First-principles data

HSE06 run on BaIr₂BP (No. 107) finished: volume per atom = 18.5 Å^3/atom
HSE06+D3(BJ) run on AgAuS (P21/m), +1% biaxial strain in the (100) plane finished: volume per atom = 21.4 Å^3/atom
PBEsol run on ScHf₂Cu₃ (No. 123) finished: volume per atom = 16.4 Å^3/atom
r2SCAN run on HfAg₃S₄ (No. 215) finished: volume per atom = 28.5 Å^3/atom
AM05 run on Hf₃TiRh₄As₄ (No. 215) finished: volume per atom = 17.6 Å^3/atom
PET-OMAD-S (machine-learned potential) run on La2S3 (R-3c) finished: volume per atom = 28.8 Å^3/atom [lab value: La2S3 (Pnma): volume 25.78 Å³/atom (diffraction)]
r2SCAN run on CaBiAsO₆ (No. 149) finished: volume per atom = 13.1 Å^3/atom
TM run on Mg₂GaSi (No. 38), -1.5% strain applied along the [100] axis (remark: doubtful: the cell isn't fully relaxed) finished: volume per atom = 18.5 Å^3/atom
BLYP+D3 run on Ba₂SeSI₂ (No. 5) finished: volume per atom = 38.3 Å^3/atom
r2SCAN run on Mg3ZnO4 (Pm-3m), at 20 GPa finished: volume per atom = 8.5 Å^3/atom
PBEsol run on chalcopyrite silver thiogallate finished: volume per atom = 21.0 Å^3/atom [lab value: volume 21.15 Å³/atom (diffraction)]
rev-vdW-DF2 run on V₂Sn (No. 139), biaxially strained by +2% in the (100) plane finished: volume per atom = 16.1 Å^3/atom